Simulation summary

YScTa2O8 (C2) by DFT-PBE -> hole mass (harmonic mean over directions) 2.056 m_e
yttrium oxytelluride (Y$_{2}$O$_{2}$Te) (I4/mmm), +2% (001) biaxial strain by DFT-PBEsol -> lattice constant a 3.967 Å, lattice constant c 12.14 Å, density 5.866 g/cm³, mean distance to the nearest neighbour 2.480 Å, shortest distance from O to its first shell of neighbours 2.240 Å, longest distance from O to its first shell of neighbours 2.240 Å
TaCo2Al (P4/mmm) by DFT-PBE -> density of states within about 0.2 eV of the Fermi level 0.740 states/eV per atom, mean Fermi velocity 3.621 10⁵ m/s, shear modulus (Hill average) 90.22 GPa, Young's modulus (Hill average) 235.3 GPa, elastic constant C11 303.5 GPa, elastic constant C12 148.1 GPa
caesium fluoride (CsF) (Pm$\bar{3}$m), lattice parameters set to TlF values by MACE-MPA-0 (machine-learned potential) (remark: without LO-TO splitting) -> top optical phonon 156 cm-1; vs measured: CsF (Fm-3m): highest zone-centre phonon 127 cm⁻¹ (film, far-infrared transmission)
Zn2Cd3Sn3O8 (P4mm), at 2 GPa by PBE+D3(BJ) -> volume 14.8 Å³/atom
C11b TaNi$_{2}$, under 6 GPa pressure by DFT-PBE -> change in volume -2.601 %
In$_{2}$Al$_{5}$P$_{2}$As$_{5}$ (R3m) by PET-MAD-S 1.6 (machine-learned potential) -> energy of formation -0.55 eV/atom
gray antimony (Sb), +2% (0001) biaxial strain by SevenNet-0 (machine-learned potential) -> energy relative to the unstrained cell 4.445 meV/atom, mean in-plane stress, positive in tension 1.056 GPa
tetragonal strontium titanium trioxide by AM05+U (remark: doubtful) -> hole mass (harmonic mean over directions) 1.578 m_e
wurtzite lithium bromide by B3PW91 -> calculated smallest direct gap 6.599 eV; vs measured: LiBr (NaCl structure, Fm-3m): band gap 7.95 eV
ZrPtSe$_{4}$ (C2/m) by PBE+D3(BJ) -> density 7.372 g/cm³, mean distance to the nearest neighbour 2.583 Å, lattice constant a 13.19 Å, lattice constant b 3.723 Å, lattice constant c 6.061 Å, β of the conventional cell 114.2 °
shandite Co$_{3}$Sn$_{2}$S$_{2}$, +1% (0001) biaxial strain by MACE-MPA-0 (machine-learned potential) -> energy relative to the unstrained cell 2.029 meV/atom, mean in-plane stress, positive in tension 2.033 GPa
ordered InSe$_{0.5}$S$_{0.5}$, 2D sheet by revPBE+D3(BJ) (remark: without LO-TO splitting) -> top optical phonon 278 cm-1
strontium zirconium trioxide (SrZrO$_{3}$) (Imma) by HSE06@PBE -> calculated band gap 5.44 eV
BAlAsSb (R3m) by DFT-PBEsol -> energy of formation 0.06 eV/atom
TaVP2 (Pmm2) by DFT-PBE -> density of states within about 0.2 eV of the Fermi level 0.258 states/eV per atom
MgTaNbO$_{6}$ (P$\bar{4}$2$_{1}$m), -1.6% uniaxial strain parallel to [001] by DFT-PBEsol -> volume 11.3 Å³/atom
tetragonal perovskite barium metatitanate, -3% (100) biaxial strain by GW (G0W0@LDA) -> calculated band gap 3.32 eV; vs measured: BaTiO3 (P4mm): band gap 3.2 eV (undoped)
NbRuCo$_{2}$ (P4/mmm) by DFT-PBEsol -> lowest optical phonon at the zone centre (negative if imaginary) 162.9 cm⁻¹
PbSnSTe (Pmmn), +1.2% uniaxial strain parallel to [001] by DFT-PBE (remark: without LO-TO splitting) -> top optical phonon 160 cm-1
inverse perovskite barium lithium fluoride by MS2 -> calculated band gap 7.00 eV; vs measured: optical gap 10.08 eV (single crystal, VUV absorption edge)
In2GaAlO6 (Cm), +2.25% shear strain between [100] and [010] by MACE-MPA-0 (machine-learned potential) -> energy relative to the unstrained cell 1.214 meV/atom, shear stress 1.379 GPa
IrCu (Pm-3m) by revTPSS (remark: doubtful: it includes the strain energy of another functional's geometry) -> energy of formation 0.32 eV/atom
HfSi$_{7}$C$_{8}$ (Pm) by PET-OMAD-S (machine-learned potential) -> energy of formation -0.15 eV/atom